Computed values

| formula | symmetry | case | theory | remark | theoretical band gap [eV] | experiment |
|---|---|---|---|---|---|---|
| alpha-SrTa2O6 | - | - | G0W0 with spin-orbit coupling | - | 5.27 | band gap 4.4 eV (orthorhombic) |
| fluorite ZrO2 | - | - | G0W0 with spin-orbit coupling | - | 5.29 | band gap 6.1 eV (cubic, direct) |
| Hg2ZnSe3 | Cc, #9 | - | HSE06 hybrid DFT | - | 0.53 | - |
| Tb2Co2In | Cmmm, #65 | - | r2SCAN meta-GGA | 4f levels left out | 0.00 | - |
| RbAu3Ga2 | Pnma, #62 | - | r2SCAN meta-GGA | - | 0.00 | - |
| As2SeS2 | P2_1/c, #14 | - | DD-r2SCANH with spin-orbit coupling | - | 1.91 | As2SeS2 (amorphous): optical gap 1.79 eV (298 K, glass; edge at 15% transmission, 0.178 cm thick (absorption about 8 cm-1), optical transmission) |
| Gd3SbO7 | Cmcm, #63 | - | r2SCAN meta-GGA | - | 3.58 | - |
| calcite-type GaBO3 | - | - | DD-RSH-CAM with spin-orbit coupling | - | 7.98 | - |
| CdInPS | R3m | - | HSE06+D3 | - | 1.68 | - |
| Ag2HgSiS4 | Pmn21 | - | HSE06 hybrid DFT | - | 1.68 | - |
| CsNa2Be6(BO3)5 | C2 | - | HSE06 hybrid DFT | - | 6.19 | - |
| LaAsTe | Pnma, #62 | - | HSE06 hybrid DFT | - | 0.48 | - |
| TaFeGe | Pnma, #62 | - | DFT (PBEsol) | - | 0.00 | - |
| KAgO | I4/mmm, #139 | - | HSE06 hybrid DFT | - | 2.90 | - |
| In3AsTe6 | P-1, #2 | start: r²SCAN | GW (G0W0 from r2SCAN) | - | 0.83 | - |
| antiperovskite La3InO | Pm-3m | - | r2SCAN meta-GGA | - | 0.00 | band gap 0 eV (perovskite, a metal, no gap) |
| Mg3Nb6O11 | P-3m1, #164 | - | HSE06 hybrid DFT | - | 1.23 | - |
| AgMgGaTe3 | C222_1, #20 | - | G0W0 with spin-orbit coupling | - | 1.83 | - |
| Sr5Nb2O10 | Cmc21 | - | r2SCANh | - | 4.14 | - |
| Zn3TeSe2 | Cc | - | an optimally tuned hybrid with spin-orbit coupling | - | 2.64 | - |
| rhombohedral Bi2Te3 | R-3m, #166 | - | HSE06 hybrid DFT | - | 0.86 | band gap 0.13 eV (rhombohedral tetradymite, earlier experiments) |
| CuBe2GaTe4 | I-4, #82 | - | HSE06 hybrid DFT | - | 1.61 | - |
| V3MoO6 | R3, #146 | - | HSE06 hybrid DFT | - | 1.54 | - |
| HgCdTeSe | R3m, #160 | - | HSE06+D3 | - | 0.48 | - |
| GdCrB4 | Pbam, #55 | - | HSE06 hybrid DFT | - | 0.00 | - |
| Ag2In2GeS6 | Cc, #9 | - | HSE06 hybrid DFT | - | 2.07 | optical gap 2.0 eV (single crystal, 200 K) |
| MgZnSnO4 | P4_122, #91 | - | HSE06 hybrid DFT | - | 4.04 | - |
| Sn6SiO8 | F-43m | - | r2SCANh | - | 2.28 | - |
| Ho3ScO6 | R-3, #148 | - | HSE06 hybrid DFT | 4f levels left out | 6.09 | - |
| ZnAlAsSe | Pmm2, #25 | - | HSE06 hybrid DFT | - | 1.85 | - |
| CdIn2Se4 | I-42m, #121 | - | G0W0 with spin-orbit coupling | - | 1.82 | CdIn2Se4 (P-42m): band gap 1.55 eV (photocurrent spectral response in a photoelectrochemical cell) |
| Ba4HfAs4 | P4_2/nmc, #137 | - | DD-RSH-CAM with spin-orbit coupling | - | 1.43 | - |